Q: What does TPSS give for a S-on-O substitution (site 2 of 3) in monoclinic La$_2$YLuO$_6$ (P2$_1$/c) (8.33% S doping)?
A: The calculated widest gap in the density of states around E$_F$ is 3.953 eV and the calculated gap between the highest occupied and lowest unoccupied levels is 3.953 eV.

Task: estimate the HSE06 result for a Cu-on-Ge substitution (site 2 of 3) in wollastonite-type calcium metagermanate (1 out of 6).
Answer: calculated widest gap in the density of states around E$_F$ 2.595 eV, calculated gap between the highest occupied and lowest unoccupied levels 2.029 eV, total spin magnetic moment of the cell 3 μB and maximum atom-resolved spin moment 1.085 μB

Task: estimate the HSE06 result for orthorhombic ordered GaAs$_{0.5}$Sb$_{0.5}$ (Pmn2$_1$).
Answer: calculated widest gap in the density of states around E$_F$ 0.655 eV and calculated gap between the highest occupied and lowest unoccupied levels 0.655 eV
Experiment gives GaAs0.5Sb0.5 (alloy, F-43m) a band gap of 0.81 eV.

Q: What does HSE06 give for In substituting for Cd (site 2 of 3) in CdO (R3m) (1 in 21)?
A: The calculated widest gap in the density of states around E$_F$ is 0.875 eV and the calculated gap between the highest occupied and lowest unoccupied levels is 0.000 eV.
Experiment gives undoped CdO (Fm-3m) a band gap of 0.8 eV.

Task: estimate the r2SCAN+D4 result for the neutral Sr self-interstitial in cubic Cs$_2$SrCdCl$_6$ (Fm$\bar{3}$m) (calculated in a cell of 30 atoms).
Answer: calculated widest gap in the density of states around E$_F$ 4.291 eV and calculated gap between the highest occupied and lowest unoccupied levels 0.225 eV

Task: estimate the DD-PBE0 result for orthorhombic AgGaSeTe (I2$_1$2$_1$2$_1$).
Answer: calculated widest gap in the density of states around E$_F$ 1.031 eV and calculated gap between the highest occupied and lowest unoccupied levels 1.031 eV

Q: What does HSE06 give for a neutral Fe monovacancy in orthorhombic iron orthovanadate (Imma) (calculated in a cell of 24 atoms)?
A: The calculated widest gap in the density of states around E$_F$ is 0.711 eV, the calculated gap between the highest occupied and lowest unoccupied levels is 0.000 eV, the total spin magnetic moment of the cell is 4 μB and the maximum atom-resolved spin moment is 3.125 μB.
In experiments on undoped FeVO4 (P-1), the optical gap is 2.1 eV.

Task: estimate the r2SCAN0 result for the neutral Tl self-interstitial in trigonal thallium aluminum molybdate (P$\bar{3}$m1) (calculated in a cell of 36 atoms).
Answer: calculated widest gap in the density of states around E$_F$ 4.173 eV, calculated gap between the highest occupied and lowest unoccupied levels 0.649 eV, total spin magnetic moment of the cell 1 μB and maximum atom-resolved spin moment 0.164 μB

Task: estimate the BEEF-vdW result for a neutral La monovacancy in rhombohedral CaLaPTe (R3m) (calculated in a cell of 28 atoms) (remark: doubtful: the moment doesn't fit the electron count, so bands are partly filled on this k-mesh).
Answer: calculated widest gap in the density of states around E$_F$ 0.993 eV and calculated gap between the highest occupied and lowest unoccupied levels 0.000 eV

Task: estimate the r2SCAN+rVV10 result for a Se-on-Br substitution in a sheet of CaOBr (1 out of 8).
Answer: calculated widest gap in the density of states around E$_F$ 1.340 eV and calculated gap between the highest occupied and lowest unoccupied levels 0.406 eV

Task: estimate the HSE06 result for hexagonal Al$_3$AsSb$_2$ (P6$_3$mc).
Answer: calculated widest gap in the density of states around E$_F$ 0.985 eV and calculated gap between the highest occupied and lowest unoccupied levels 0.985 eV

Task: estimate the HSE06 result for a neutral O monovacancy (next to 1 Ti and 1 Zr) in tetragonal Ba$_2$ZrTiO$_6$ (P4mm) (calculated in a cell of 30 atoms) (remark: doubtful: the moment doesn't fit the electron count, so bands are partly filled on this k-mesh).
Answer: calculated widest gap in the density of states around E$_F$ 2.693 eV, calculated gap between the highest occupied and lowest unoccupied levels 0.000 eV, total spin magnetic moment of the cell 1.5 μB and maximum atom-resolved spin moment 0.249 μB
In the lab, undoped Ba2ZrTiO6 (alloy, Pm-3m) shows a band gap of 3.3 eV (diffuse reflectance).

Q: What does r2SCAN give for a neutral Al monovacancy (site 2 of 2) in rhombohedral GaAl$_6$As$_7$ (R3) (calculated in a cell of 56 atoms)?
A: The calculated widest gap in the density of states around E$_F$ is 1.194 eV and the calculated gap between the highest occupied and lowest unoccupied levels is 0.246 eV.

Task: estimate the BLYP result for In substituting for Y in Y2MnS4 (I41/amd) (1 in 8).
Answer: calculated widest gap in the density of states around E$_F$ 1.061 eV and calculated gap between the highest occupied and lowest unoccupied levels 1.061 eV

Q: What does GW (G₀W₀@r2SCAN) give for a Mn-on-Cu substitution in 2H-ScCuO$_2$ (1 out of 8) (remark: doubtful)?
A: The calculated widest gap in the density of states around E$_F$ is 0.948 eV.
As measured, undoped ScCuO2 (phase not stated) has an optical gap of 3.3 eV.

Q: What does HSE06 give for monoclinic CuAlSTe (Cc)?
A: The calculated widest gap in the density of states around E$_F$ is 2.487 eV and the calculated gap between the highest occupied and lowest unoccupied levels is 2.487 eV.

Task: estimate the revPBE0 result for B20 ruthenium monosilicide.
Answer: calculated widest gap in the density of states around E$_F$ 1.583 eV and calculated gap between the highest occupied and lowest unoccupied levels 1.583 eV
In experiments on RuSi (P213), the band gap is 0.26 eV (electrical transport).

Task: estimate the PBEsol result for a Bi-on-Pb substitution (site 1 of 2) in triclinic Pb$_3$CdSn$_2$S$_6$ (P$\bar{1}$) (1 out of 9).
Answer: calculated widest gap in the density of states around E$_F$ 0.276 eV and calculated gap between the highest occupied and lowest unoccupied levels 0.000 eV

Q: What does HLE17 give for an Y-on-Ca substitution in cubic perovskite rubidium calcium hydride (7.14% Y doping)?
A: The calculated widest gap in the density of states around E$_F$ is 4.325 eV and the calculated gap between the highest occupied and lowest unoccupied levels is 0.217 eV.

Task: estimate the B3PW91 result for trigonal In$_5$Ga$_3$Te$_4$Se$_4$ (P3m1).
Answer: calculated widest gap in the density of states around E$_F$ 0.893 eV and calculated gap between the highest occupied and lowest unoccupied levels 0.893 eV

Task: estimate the r2SCANh result for a Tl-on-Si substitution in trigonal InSiTe$_3$ (P$\bar{3}$1m) (25% Tl doping) (remark: doubtful: the run may have ended in a false, metastable or unconverged electronic or spin state).
Answer: calculated widest gap in the density of states around E$_F$ 0.543 eV

Q: What does r2SCAN give for In2Ga2P3As (Amm2)?
A: The calculated widest gap in the density of states around E$_F$ is 1.011 eV and the calculated gap between the highest occupied and lowest unoccupied levels is 1.011 eV.

Task: estimate the HSE06 result for a Si-on-P substitution (site 2 of 2) in trigonal InGa$_2$PAs$_2$ (P3m1) (1 out of 8).
Answer: calculated widest gap in the density of states around E$_F$ 0.855 eV and calculated gap between the highest occupied and lowest unoccupied levels 0.000 eV

Q: What does LDA give for a neutral S interstitial in Mo5S6Se4 (Cm) (30-atom cell)?
A: The calculated widest gap in the density of states around E$_F$ is 0.680 eV and the calculated gap between the highest occupied and lowest unoccupied levels is 0.680 eV.